With DFT-HSE06, we obtain for BiAlBr₆ [R-3, #148] a calculated VBM–CBM gap of 3.23 eV.
Calculations on Ga₄SbBi₃ [R3m, #160] (+1.12% shear deformation between [1-100] and [0001]) with DFT-PBEsol yield a calculated VBM–CBM gap of 0.00 eV.
With DFT-HSE06, we obtain for TiMo₅ [Cmmm, #65] (in the unit cell of HfMo₅) a calculated VBM–CBM gap of 0.00 eV.
Calculations on CdI2-type hafnium(IV) selenide with optB88-vdW yield a calculated VBM–CBM gap of 0.59 eV. Experimentally, it has a band gap of 1.31 eV (20 K, transmittance and thermoreflectance).
With PBEsol0, we obtain for Mg3Pb3Se5Te [P3m1] (on the lattice of Mg3Cd3Se5Te) a calculated VBM–CBM gap of 1.81 eV.
With N12-SX, we obtain for C₁₃H₆Cl₂N₃O₂ [P2₁/c, #14] ((001) plane strained biaxially by -4.5%, remaining dimensions unchanged) a calculated VBM–CBM gap of 1.24 eV.
With B3PW91, we obtain for BaLa2PbO6 [R-3] a calculated VBM–CBM gap of 4.09 eV.
Calculations on V5InC2 [Immm] (on the lattice of V5AlC2) with DFT-HSE06 yield a calculated VBM–CBM gap of 0.00 eV.
With ωB97X, we obtain for B7Bi3As2Sb2 [R3m] (remark: doubtful: the k-mesh, or the interpolation on it, may be too coarse) a calculated VBM–CBM gap of 9.15 eV.
Calculations on Y₆WO₁₂ [R-3, #148] (at a pressure of 8 GPa) with DD-RSH-CAM yield a calculated VBM–CBM gap of 5.43 eV.
Calculations on chalcopyrite CuBSe₂ with DFT-HSE06 yield a calculated VBM–CBM gap of 2.41 eV.
With DFT-HSE06, we obtain for Cs2TlRhCl6 [Fm-3m] a calculated VBM–CBM gap of 3.13 eV.
With DFT-HSE06, we obtain for AgAu₂AsS₄ [Pmn2₁, #31] a calculated VBM–CBM gap of 1.73 eV.
Calculations on Mg2AgAlS4 [Ama2] with SCAN0 yield a calculated VBM–CBM gap of 3.50 eV.
With MN15, we obtain for CsCrTe2 [R3m] (at 1 GPa) a calculated VBM–CBM gap of 1.73 eV.
With GW (G0W0 from PBEsol), we obtain for C11b Cr2Al [I4/mmm] (at 4 GPa) a calculated VBM–CBM gap of 0.00 eV.